{"formula": "C2H2N6O4", "sg": "P21/c", "case": "at 4.5 gigapascals", "xc": "rVV10", "volume [Å³ per atom]": 9.3, "experimental value": "C2H2N6O4 (P21/c) at ambient pressure: volume 11.47 Å³/atom (293 K, diffraction)"}
{"formula": "COS", "sg": "R3m", "xc": "GW (G₀W₀@HSE06)", "calculated smallest direct gap [eV]": 9.337}
{"formula": "NiGe4", "sg": "P3121", "xc": "SevenNet-0 (machine-learned potential)", "volume [Å³ per atom]": 17.3}
{"formula": "A15 Mo3Al", "case": "ε = +2% along [111], all other strain components zero", "xc": "EAM (force field)", "energy relative to the unstrained cell [meV/atom]": 6.676, "uniaxial stress, positive in tension [GPa]": 6.500}
{"formula": "Ca3SiO5", "sg": "I4/mcm", "xc": "MVS", "remark": "doubtful", "hole mass (harmonic mean over directions) [m_e]": 1.291}
{"formula": "SrNb2O6", "sg": "P-31m", "case": "at 7.5 gigapascals", "xc": "HSE06@PBE", "calculated band gap [eV]": 5.71, "experimental value": "SrNb2O6 (P21/c) at ambient pressure: band gap 4.18 eV (powder, UV-vis diffuse reflectance absorption edge)"}
{"formula": "TiPdSi", "sg": "Pnma", "xc": "MACE-MPA-0 (machine-learned potential)", "shear modulus (Hill average) [GPa]": 78.00, "Young's modulus (Hill average) [GPa]": 201.6, "Poisson's ratio (Hill average)": 0.292, "longitudinal speed of sound in a polycrystal [km/s]": 6.260, "transverse speed of sound in a polycrystal [km/s]": 3.391, "elastic Debye temperature [K]": 458.0}
{"formula": "BaSrZn2Cl8", "sg": "I-4", "xc": "HSE06+BSE", "binding energy of the lowest direct exciton [eV]": 0.718, "energy of the lowest bright exciton [eV]": 5.316, "onset of strong absorption (10 per μm) [eV]": 5.154, "reflectance at 589 nm [%]": 9.203, "refractive index at 589 nm": 1.871}
{"formula": "MnFe5Ni2", "sg": "P4/mmm", "xc": "PET-OMat-S (machine-learned potential)", "energy of formation [eV per atom]": 0.08}
{"formula": "C4H20Cl6Ir2O6", "sg": "P-1", "case": "-1.6% biaxial strain parallel to (001)", "xc": "r2SCAN+D3(BJ)-ATM", "volume [Å³ per atom]": 10.9}
{"formula": "Sn3Te", "sg": "P4/mmm", "xc": "LDA", "remark": "doubtful", "density of states within about 0.2 eV of the Fermi level [states/eV per atom]": 0.484, "mean Fermi velocity [10⁵ m/s]": 7.844}
{"formula": "CsNaZnS2", "sg": "C2/c", "case": "+1.5% uniaxial strain along [100]", "xc": "HSE06", "calculated band gap [eV]": 3.54}
{"formula": "BaIn6Pb2", "sg": "P4/mmm", "xc": "PET-OMAD-S (machine-learned potential)", "remark": "doubtful: it relaxed to a cell whose proportions differ from the given one's by over 8%", "elastic constant C44 [GPa]": 4.21, "Poisson's ratio (Hill average)": 0.428, "longitudinal speed of sound in a polycrystal [km/s]": 2.298, "transverse speed of sound in a polycrystal [km/s]": 0.814, "elastic Debye temperature [K]": 88.86}
{"formula": "B27-TiB", "xc": "mBEEF", "density of states within about 0.2 eV of the Fermi level [states/eV per atom]": 0.467}
{"formula": "In2Si2O7", "sg": "C2/m", "case": "+2% uniaxial strain along [001]", "xc": "HSE06@PBE", "calculated band gap [eV]": 4.63}
{"formula": "TaF3Br", "sg": "C2/m", "xc": "rVV10", "remark": "doubtful", "hole mass (harmonic mean over directions) [m_e]": 2.650}